Calculated properties

Q: What does r²SCAN give for LaCoGe in P4/nmm?
A: The cell volume per atom is 21.2 Å³/atom.
As measured, LaCoGe (P4/nmm) has a volume of 20.60 Å³/atom (diffraction).